Crystal, Symmetry, System, Method, Remark, E_vac − E_VBM [eV], expt.
tetragonal Li2ClBr, #123, "(110) slab, d_slab = 16.0 Å", PBE+D3(BJ), -, 6.87, -
monoclinic AlAgSSe, #9, "(010) slab, d_slab = 8.3 Å", HSE03, -, 6.29, -
orthorhombic In3PAs2, #44, "(010) slab, d_slab = 6.4 Å", PBEsol, -, 5.04, -
diamond-cubic Ge, #227, "(110) slab, film thickness: 6.0 Å, termination: H", PBE, -, 4.60, -
trigonal YLaO3, #164, "(11-20) slab, d_slab = 3.8 Å", HSE06@PBE, -, 5.52, -
wurtzite MgO, #186, "(10-10) slab, d_slab = 8.6 Å", PBEsol, -, 5.50, MgO (Fm-3m): ionisation energy 9.1 eV (UPS)
cubic NaKSe, #216, "(110) slab, d_slab = 10.3 Å", r2SCAN, -, 3.89, -
trigonal GaInSSe, #156, "2D slab, number of layers: 4", MS2, -, 5.80, -
GaAl2PAs2, P3m1, "(11-20) surface, 4.0 Å film", PBE+D3(BJ), -, 5.59, -
InGa4As5, I-4, "(100) surface, 9.1 Å film", PBEsol, -, 4.99, -
rhombohedral Al2TeSe, #160, "2D slab, number of layers: 2", HSE03, doubtful, 5.42, -
alpha-SnSe, #62, "2D slab, number of layers: 4", LDA, -, 4.62, "SnSe (orthorhombic (GeS-type, Pnma)): ionisation energy 4.92 eV ((100) face, XPS secondary cut-off)"
trigonal HfAl2PbO6, #164, "(11-20) slab, d_slab = 7.0 Å", HSE06, -, 5.40, -
tetragonal TiHfSe4, #141, "(110) slab, d_slab = 9.3 Å", LDA, -, 6.10, -
orthorhombic CsCNS, #62, "(100) slab, d_slab = 12.3 Å", r2SCAN, -, 5.78, -
monoclinic GeSiO4, #14, "(001) slab, d_slab = 7.0 Å", PBEsol+D3, -, 7.07, -
ZnGeN2, R3m, "(11-20) surface, 4.8 Å film", PBE, -, 5.59, -
Ruddlesden-Popper Ba2SnO4, I4/mmm, "(001) surface, 19.9 Å film", vdW-DF-cx, -, 3.52, -
CsCl-type KCl, -, "(110) slab, d_slab = 10.8 Å", PBE, -, 5.57, KCl (Fm-3m): ionisation energy 8.6 eV (slow-electron absorption)
trigonal TiO2, #154, "(10-11) slab, d_slab = 7.8 Å", vdW-DF-cx, -, 7.96, "TiO2 (anatase, I41/amd): ionisation energy 7.3 eV (valence band maximum relative to vacuum)"
B4N3P, Cm, "(010) surface, 5.5 Å film", PBEsol, "doubtful: the cells may differ in a second way, such as a distortion that only some of them made, so their differences needn't come from the stated change", 5.73, -
trigonal HfSiC2, #156, "(11-20) slab, d_slab = 6.7 Å", WC, -, 3.80, -
alpha-cristobalite SiO2, #92, "(001) slab, d_slab = 8.9 Å", LDA, -, 8.38, SiO2 (amorphous): ionisation energy 9.4 eV
zinc-blende GaP, F-43m, "(110) surface, 15.4 Å film", RPBE, -, 5.20, ionisation energy 5.95 eV ((110) face)
Na4ZrCO6, C2, "(100) surface, 14.0 Å film", PBEsol, -, 4.41, -
rhombohedral InLiAsCl, #160, "(11-20) slab, d_slab = 8.4 Å", revPBE, -, 4.94, -
tetragonal Pb4AgO4Cl, #85, "2D slab, number of layers: 2", rev-vdW-DF2, -, 5.75, -
monoclinic AlGa2P2As, #8, "(010) slab, d_slab = 5.9 Å", PBE, -, 5.37, -
hexagonal CaKCO3F, #187, "(11-20) slab, d_slab = 5.2 Å", LDA, -, 5.71, -
trigonal Al3P2As, #156, "(11-20) slab, d_slab = 9.8 Å", PBE, -, 5.55, -
chalcopyrite SnMgAs2, -, "(110) slab, d_slab = 6.5 Å", HSE06@PBE, -, 5.51, -
trigonal Si2CGe, #156, "(11-20) slab, d_slab = 8.7 Å", PBE, -, 4.52, -